Relaxed structures from a DFT study of La on B's site in BP (F-43m); La relaxed off the site

They can include metastable forms, forms that only their symmetry keeps from distorting, and reference structures, such as a clean host or a free molecule. Many lattices were held, and may come from another functional.

A supercell with the defect (31 B, 1 La and 32 P atoms, charge +1, net moment 1 μB), relaxed in r2SCAN:
64
Lattice="0 9.0641 0 -9.0641 0 0 0 0 9.0641" pbc="T T T"
La -0.171 0.17 0.693
P -3.392 1.11 1.118
P -5.611 3.442 1.113
P -1.11 3.392 1.118
P -3.442 5.611 1.113
P -7.923 5.662 1.12
P -5.662 7.923 1.12
P -7.39 1.646 1.576
P -1.646 7.389 1.576
B -4.503 2.263 2.26
B -6.788 4.548 2.267
B -2.263 4.503 2.26
B -9.051 6.73 2.313
B -4.548 6.788 2.267
B -6.73 9.051 2.313
B -9.039 2.352 2.353
B -2.353 9.038 2.353
P -5.616 1.13 3.438
P -1.124 1.124 3.432
P -3.392 3.392 3.395
P -1.13 5.616 3.438
P -5.667 5.667 3.401
P -7.937 7.936 3.407
P -7.914 3.46 3.463
P -3.46 7.914 3.463
B -6.778 2.272 4.544
B -2.27 2.27 4.531
B -4.528 4.528 4.528
B -6.797 6.797 4.532
B -2.272 6.778 4.544
B -9.059 9.058 4.548
B -9.057 4.549 4.564
B -4.549 9.056 4.564
P -3.424 1.122 5.639
P -1.122 3.424 5.639
P -7.913 1.137 5.659
P -5.653 3.402 5.673
P -7.936 5.669 5.664
P -3.402 5.653 5.673
P -5.669 7.936 5.664
P -1.137 7.913 5.659
B -9.045 2.315 6.726
B -2.315 9.045 6.726
B -4.52 2.262 6.796
B -6.792 4.543 6.791
B -2.262 4.52 6.796
B -9.062 6.781 6.779
B -4.543 6.792 6.791
B -6.781 9.062 6.779
P -1.265 1.265 7.668
P -7.859 7.859 7.838
P -5.653 1.126 7.916
P -7.93 3.412 7.91
P -3.399 3.399 7.933
P -5.653 5.653 7.932
P -1.126 5.653 7.916
P -3.412 7.93 7.91
B -6.722 2.339 9.001
B -2.262 2.262 9.029
B -4.525 4.525 9.034
B -2.339 6.722 9.001
B -6.779 6.779 9.044
B -9.056 4.532 9.055
B -4.532 9.056 9.055

A supercell with the defect (107 B, 1 La and 108 P atoms, charge +1, net moment 1 μB), relaxed in r2SCAN:
216
Lattice="0 13.5962 0 -13.5962 0 0 0 0 13.5962" pbc="T T T"
La -0.123 0.167 0.683
P -7.921 1.137 1.133
P -3.406 1.112 1.12
P -5.66 3.397 1.13
P -1.112 3.403 1.121
P -10.117 3.479 1.12
P -12.455 5.676 1.134
P -7.909 5.684 1.134
P -3.398 5.659 1.129
P -10.194 7.932 1.132
P -5.685 7.908 1.133
P -1.138 7.921 1.132
P -3.478 10.119 1.117
P -12.467 10.187 1.122
P -7.933 10.193 1.131
P -10.189 12.466 1.122
P -5.676 12.454 1.133
P -11.908 1.667 1.591
P -1.643 11.934 1.55
B -11.249 0 2.333
B -9.031 2.284 2.269
B -4.526 2.26 2.266
B -6.787 4.536 2.265
B -2.261 4.524 2.266
B -11.309 4.567 2.272
B -9.056 6.806 2.266
B -4.535 6.788 2.265
B 0.001 6.798 2.267
B -2.282 9.035 2.267
B -11.332 9.063 2.266
B -6.805 9.056 2.266
B -9.064 11.332 2.267
B -4.563 11.31 2.27
B -0.002 11.253 2.325
B -6.798 13.595 2.267
B -13.569 2.364 2.36
B -2.359 13.568 2.35
P -5.668 1.129 3.404
P -1.125 1.126 3.435
P -7.913 3.41 3.406
P -3.398 3.396 3.396
P -10.183 5.684 3.408
P -5.662 5.662 3.401
P -1.13 5.667 3.403
P -12.463 7.926 3.404
P -7.932 7.932 3.403
P -3.41 7.915 3.404
P -10.198 10.196 3.395
P -5.682 10.183 3.406
P -12.47 12.471 3.416
P -7.927 12.461 3.404
P -10.128 1.146 3.463
P -12.44 3.477 3.477
P -1.145 10.133 3.457
P -3.471 12.442 3.47
B -6.791 2.27 4.535
B -2.274 2.274 4.538
B -9.056 4.538 4.534
B -4.53 4.53 4.531
B -11.324 6.806 4.538
B -6.797 6.797 4.532
B -2.27 6.791 4.534
B -9.066 9.066 4.533
B -4.538 9.056 4.533
B -11.324 11.324 4.532
B -6.805 11.324 4.537
B -4.572 0 4.572
B -11.312 2.28 4.564
B 0 4.576 4.575
B -13.593 9.028 4.567
B -2.278 11.314 4.559
B -13.593 13.594 4.558
B -9.025 13.592 4.569
P -12.454 1.139 5.68
P -7.914 1.137 5.681
P -3.407 1.129 5.673
P -10.181 3.412 5.683
P -5.661 3.4 5.666
P -1.13 3.406 5.673
P -12.457 5.688 5.687
P -7.927 5.668 5.668
P -3.401 5.66 5.665
P -10.195 7.936 5.669
P -5.669 7.926 5.668
P -1.138 7.913 5.68
P -12.466 10.192 5.671
P -7.937 10.194 5.668
P -3.412 10.181 5.679
P -10.193 12.464 5.671
P -5.688 12.456 5.685
P -1.14 12.454 5.679
B -11.325 -0.001 6.802
B -6.805 -0.001 6.806
B -9.052 2.271 6.804
B -4.534 2.269 6.798
B 0.001 2.27 6.801
B -11.324 4.543 6.804
B -6.795 4.533 6.798
B -2.269 4.534 6.798
B -9.062 6.801 6.798
B -4.533 6.794 6.797
B 0.001 6.804 6.807
B -11.327 9.067 6.801
B -6.802 9.062 6.798
B -2.271 9.052 6.801
B -9.067 11.327 6.8
B -4.543 11.323 6.801
B 0 11.325 6.802
B -2.271 13.595 6.801
P -10.188 1.135 7.928
P -5.678 1.132 7.919
P -1.135 1.134 7.928
P -12.459 3.408 7.927
P -7.925 3.403 7.935
P -3.402 3.401 7.928
P -10.193 5.671 7.935
P -5.665 5.664 7.931
P -1.134 5.674 7.921
P -12.464 7.931 7.928
P -7.933 7.931 7.932
P -3.404 7.924 7.933
P -10.198 10.197 7.933
P -5.672 10.191 7.934
P -1.137 10.186 7.926
P -12.463 12.461 7.931
P -7.933 12.462 7.928
P -3.41 12.457 7.925
B -13.594 4.558 9.037
B -2.273 11.321 9.05
B -4.563 13.593 9.033
B -9.052 0 9.052
B -0.002 -0.001 9.056
B -11.323 2.271 9.053
B -6.794 2.268 9.062
B -2.27 2.269 9.052
B -9.06 4.536 9.063
B -4.531 4.531 9.061
B -11.327 6.805 9.062
B -6.799 6.798 9.061
B -2.269 6.793 9.061
B -0.001 9.05 9.05
B -9.066 9.066 9.062
B -4.538 9.058 9.062
B -11.331 11.33 9.062
B -6.807 11.326 9.06
P -3.443 1.125 10.147
P -12.455 1.137 10.176
P -7.926 1.134 10.191
P -10.193 3.402 10.191
P -5.663 3.4 10.194
P -1.126 3.437 10.153
P -12.462 5.674 10.188
P -7.93 5.667 10.195
P -3.402 5.662 10.193
P -10.197 7.935 10.195
P -5.669 7.928 10.195
P -1.136 7.923 10.19
P -12.472 10.176 10.174
P -7.937 10.195 10.194
P -3.405 10.19 10.19
P -10.179 12.47 10.177
P -5.678 12.459 10.186
P -1.142 12.45 10.173
B -2.332 13.576 11.242
B -11.304 0.005 11.293
B -13.584 2.319 11.253
B -9.054 2.273 11.323
B -4.534 2.262 11.322
B -11.321 4.544 11.319
B -6.792 4.534 11.323
B -2.262 4.533 11.323
B -9.061 6.804 11.323
B -4.536 6.791 11.323
B 0.001 6.799 11.326
B -2.275 9.05 11.321
B -11.332 9.065 11.327
B -6.806 9.06 11.323
B -9.065 11.331 11.327
B -4.549 11.319 11.316
B -0.01 11.298 11.288
B -6.8 13.595 11.326
P -1.28 1.259 12.203
P -12.387 12.374 12.34
P -10.181 1.134 12.449
P -12.462 3.418 12.444
P -1.138 10.177 12.444
P -3.425 12.458 12.438
P -5.667 1.131 12.457
P -7.918 3.407 12.458
P -3.411 3.411 12.461
P -10.188 5.678 12.457
P -5.668 5.666 12.46
P -1.133 5.666 12.457
P -12.463 7.931 12.459
P -7.927 7.925 12.462
P -3.41 7.916 12.458
P -10.182 10.181 12.465
P -5.681 10.185 12.457
P -7.932 12.462 12.459
B -11.233 2.364 13.542
B -2.368 11.231 13.533
B -9.057 0.008 13.593
B -6.792 2.268 13.592
B -2.273 2.27 13.563
B -13.583 4.542 13.589
B -4.538 4.538 13.59
B -9.013 4.583 13.582
B -11.326 6.804 13.592
B -6.796 6.796 13.593
B -2.268 6.792 13.592
B -4.584 9.012 13.583
B -9.054 9.053 13.592
B -0.009 9.057 13.592
B -11.314 11.312 13.579
B -6.804 11.325 13.592
B -4.542 13.582 13.587

A supercell with the defect (31 B, 1 La and 32 P atoms, charge +1, net moment 1 μB), relaxed in HSE06 with r2SCAN's correction to the forces for the k-mesh:
64
Lattice="0 9.0329 0 -9.0329 0 0 0 0 9.0329" pbc="T T T"
La -0.253 0.201 0.693
P -3.384 1.105 1.114
P -5.597 3.427 1.118
P -1.107 3.38 1.112
P -7.894 5.642 1.116
P -3.431 5.592 1.102
P -5.643 7.889 1.114
P -7.369 1.627 1.562
P -1.668 7.336 1.617
B -4.489 2.256 2.25
B -2.251 4.491 2.245
B -9.005 2.346 2.341
B -6.766 4.531 2.258
B -9.007 6.715 2.302
B -4.53 6.765 2.254
B -6.711 9.014 2.294
B -2.349 9.015 2.353
P -5.6 1.124 3.424
P -1.122 1.122 3.427
P -3.381 3.382 3.382
P -5.649 5.647 3.39
P -1.12 5.597 3.422
P -7.908 7.908 3.396
P -7.889 3.449 3.455
P -3.453 7.884 3.453
B -6.755 2.263 4.522
B -2.263 2.267 4.514
B -9.026 4.536 4.549
B -4.511 4.515 4.509
B -6.774 6.775 4.516
B -2.259 6.755 4.523
B -9.025 9.028 4.531
B -4.543 9.021 4.548
P -7.887 1.13 5.64
P -3.422 1.119 5.613
P -1.121 3.415 5.619
P -7.911 5.652 5.648
P -1.134 7.883 5.639
P -5.636 3.389 5.651
P -3.39 5.633 5.652
P -5.658 7.905 5.651
B -9.01 2.313 6.694
B -2.314 9.012 6.688
B -4.505 2.255 6.768
B -6.768 4.529 6.762
B -2.253 4.509 6.772
B -9.028 6.766 6.76
B -4.526 6.769 6.764
B -6.763 9.031 6.761
P -1.275 1.27 7.614
P -7.847 7.847 7.84
P -5.635 1.121 7.888
P -7.906 3.403 7.882
P -3.39 3.385 7.904
P -5.637 5.631 7.901
P -1.124 5.638 7.891
P -3.402 7.903 7.881
B -6.706 2.325 8.965
B -2.254 2.255 8.991
B -9.023 4.521 9.021
B -4.513 4.508 8.995
B -2.326 6.709 8.969
B -6.754 6.755 9.01
B -4.516 9.025 9.02

A supercell with the defect (31 B, 1 La and 32 P atoms, charge +1, net moment 1 μB), relaxed in PBEsol with r2SCAN's correction to the forces for the k-mesh:
64
Lattice="0 9.0421 0 -9.0421 0 0 0 0 9.0421" pbc="T T T"
La -0.291 0.226 0.693
P -3.388 1.105 1.115
P -5.605 3.427 1.123
P -1.106 3.381 1.112
P -7.9 5.648 1.118
P -3.43 5.601 1.111
P -5.65 7.894 1.115
P -7.376 1.622 1.565
P -1.68 7.331 1.636
B -2.25 4.494 2.247
B -9.016 2.345 2.342
B -4.492 2.257 2.251
B -6.772 4.534 2.26
B -9.01 6.725 2.301
B -4.535 6.771 2.256
B -6.72 9.016 2.293
B -2.353 9.027 2.358
P -5.605 1.122 3.423
P -1.124 1.123 3.43
P -3.384 3.385 3.386
P -1.117 5.601 3.425
P -5.655 5.651 3.393
P -7.915 7.914 3.397
P -7.895 3.451 3.457
P -3.458 7.888 3.458
B -6.759 2.264 4.523
B -2.263 2.269 4.519
B -4.514 4.518 4.513
B -6.78 6.781 4.52
B -2.26 6.758 4.526
B -9.033 9.036 4.534
B -9.028 4.541 4.556
B -4.548 9.031 4.555
P -7.891 1.13 5.642
P -3.426 1.123 5.617
P -1.123 3.42 5.624
P -1.133 7.889 5.642
P -5.641 3.391 5.656
P -3.393 5.638 5.658
P -7.915 5.661 5.657
P -5.666 7.911 5.659
B -9.01 2.316 6.698
B -2.316 9.015 6.693
B -4.509 2.257 6.776
B -6.772 4.533 6.768
B -2.254 4.514 6.78
B -9.035 6.777 6.772
B -4.529 6.775 6.771
B -6.772 9.039 6.77
P -1.287 1.287 7.601
P -5.641 1.121 7.895
P -7.912 3.407 7.889
P -3.394 3.389 7.911
P -5.643 5.638 7.909
P -1.123 5.645 7.899
P -7.865 7.87 7.862
P -3.406 7.911 7.89
B -6.716 2.323 8.971
B -2.253 2.255 9.002
B -9.031 4.525 9.03
B -4.516 4.513 9.004
B -2.318 6.726 8.977
B -6.764 6.764 9.019
B -4.522 9.033 9.029
